Computed values

With PET-MAD-S 1.6 (machine-learned potential), we obtain for the (001) surface of PtGa (P213) (7.5 Å film) an E_surf of 1.2 J/m². Calculations on a (010)-oriented surface of HfTiSi2 (#26) (15.3 Å film) with DFT-PBEsol yield an E_surf of 2.6 J/m². With DFT-PBE, we obtain for KNaPdH4 (I-4m2) (remark: doubtful: it includes the strain energy of another functional's geometry) an E_f of -0.2 eV atom⁻¹. Calculations on a neutral germanium-on-selenium antisite defect (Ge_Se) in a sheet of Ge2SSe (32-atom cell) with DFT-PBEsol (remark: doubtful: the k-mesh, or the interpolation on it, may be too coarse) yield an electron work function of 4.5 eV. With DFT-PBE, we obtain for a cadmium-on-lithium substitution (Cd_Li) in LiZrSiP (#129) (1 in 8) a mean density of states in a window of roughly ±0.4 eV centred on EF of 0.223 states/eV per atom. With HSE06@PBE, we obtain for Ga3P2As (Cmc21) a calculated band gap of 1.9 eV. With DFT-PBE, we obtain for a 2D sheet of AlInGa10Te10Se2 a mean nearest-neighbor separation of 2.577 Å, an out-of-plane distance between the outermost atoms of 5.471 Å, a lattice constant a of 8.220 Å, a unit cell dimension b of 12.04 Å, an average bond length from In to its 4 closest atoms of 2.741 Å and an average bond length from Al to its 4 closest atoms of 2.573 Å. With DFT-PBEsol, we obtain for a mercury-on-indium substitution (Hg_In) (next to 1 P and 3 Sb) in In2PSb (#156) (1 in 18) a lattice constant a of 4.341 Å, a lattice constant c of 7.269 Å, an average nearest-neighbor distance at the 4-coordinate dopant site of 2.683 Å and a per-atom volume change ΔV/V0 of -0.498 %. Calculations on AgInBr4 (#14) with DFT-r2SCAN yield a volume of 29 A^3/atom. Calculations on MoRu3 (#225) with RPBE yield a mean density of states in a window of roughly ±0.4 eV centred on EF of 1.526 states/eV per atom, a spin polarization near EF of -7.94 % and a maximum spin magnetic moment on a single atom of 1.155 μB. Calculations on BiSbSe3 (#160) with PET-OMAD-S+D3(BJ) (machine-learned potential) yield an E_f of -0.3 eV atom⁻¹. Calculations on a (110)-oriented surface of half-Heusler LiCdAs (#216) (11.2 Å film) with PBEsol+D3(BJ) yield a calculated minimum direct band gap of 0.327 eV. With DFT (LDA), we obtain for Ta3NbO10 (#6) a calculated band gap of 2.9 eV. Calculations on Ge substituting for Al in wurtzite AlSb (P63mc) (25% Ge) with DFT-PBE yield a lattice constant a of 4.477 Å, a lattice constant c of 7.101 Å, an average nearest-neighbor distance at the 4-coordinate dopant site of 2.713 Å and a per-atom volume change ΔV/V0 of 1.885 %. With WC, we obtain for a neutral copper-on-cobalt antisite defect (Cu_Co) in CoCu5 (#166) (24-atom cell, Cu-rich) (remark: doubtful: it includes the strain energy of another functional's geometry) an E_f of 3.3 eV. Calculations on the (11-20) surface of InAlN2 (P3m1) (5.0 Å film) with DFT-PBE (remark: doubtful: it includes the strain energy of another functional's geometry) yield an E_surf of 1.4 J/m². With rVV10, we obtain for Nb substituting for W in 2H-WS2 (P63/mmc) (1 in 8) a calculated largest eigenvalue gap in the neighborhood of the Fermi level of 0.630 eV and a calculated E_LUMO − E_HOMO of 0.000 eV. Experiment gives undoped WS2 (2H, P63/mmc) a band gap of 1.3 eV (indirect). With DFT-PBE, we obtain for Hg2SSe (#156) (remark: doubtful) an elastic stiffness constant C44 of 11.87 GPa, a Poisson's ratio from the Hill-averaged bulk and shear moduli of 0.367, a vL (polycrystal) of 2.950 km/s, a vt (polycrystal) of 1.353 km/s and an elastic-constant Debye temperature TD of 147.9 K. Calculations on CuCrAsBr (R3m) with DFT-PBE yield a minimum optical phonon frequency ω_min at the Γ point (imaginary modes negative) of 25.37 cm⁻¹. Calculations on a 2D sheet of In2SeS (#160) (2 layers) with rVV10 yield a calculated minimum direct band gap of 1.150 eV. With GW (G0W0 from PBE), we obtain for Li2TaNbO6 (R3) a calculated band gap of 5.2 eV. Calculations on a neutral molybdenum vacancy (V_Mo) in TiMo (#65) (32-atom cell) with DFT-r2SCAN yield a mean density of states in a window of roughly ±0.4 eV centred on EF of 1.138 states/eV per atom. With rev-vdW-DF2, we obtain for neutral hydrogen in an interstitial position (H_i) in GaBNSb (#160) (28-atom cell, from the pure elements) an E_f of 0.6 eV. With PBE+D3, we obtain for a neutral arsenic vacancy (V_As) (3-fold site) in As2S3 (#12) (30-atom cell, As-rich) (remark: doubtful: it includes the strain energy of another functional's geometry) an E_f of 2.1 eV. With PBE0@PBE, we obtain for a (100)-oriented surface of CdZnTe2 (#31) (6.8 Å film) an E_vac − E_VBM of 6.3 eV. With DFT-PBEsol, we obtain for NaGaS2 (I-42d) a lattice constant a of 6.354 Å, a lattice constant c of 9.024 Å, a mass density of 2.859 g/cm3, a mean nearest-neighbor separation of 2.413 Å and an average bond length from Na to its 4 closest atoms of 2.767 Å. Calculations on a neutral nitrogen vacancy (V_N) (next to 1 Ga) in Sr6AlGaN6 (#174) (28-atom cell, from the pure elements) with r²SCAN+rVV10 yield an E_f of 1.8 eV. With DFT-PBEsol, we obtain for CsMnI3 (#194) a maximum spin magnetic moment on a single atom of 4.340 μB. When it is measured, the ordered moment is 3.7 μB (powder, for Mn, neutron diffraction). With DFT-r2SCAN, we obtain for the (100) surface of beta-Ga2O3 (C2/m) (17.9 Å film) an E_vac − E_VBM of 7.3 eV. With DFT-r2SCAN, we obtain for marcasite-type CuSe2 a mean density of states in a window of roughly ±0.4 eV centred on EF of 0.459 states/eV per atom. With DFT (LDA), we obtain for Sc4Sb3AsSe8Te4 (#160) an E_f of -0.8 eV atom⁻¹. Calculations on Si7Ge (#8) with DFT (LDA) (remark: doubtful: it includes the strain energy of another functional's geometry) yield an enthalpy of mixing ΔH_mix with respect to pure P63/mmc silicon and P63/mmc germanium of 5.906 meV/atom.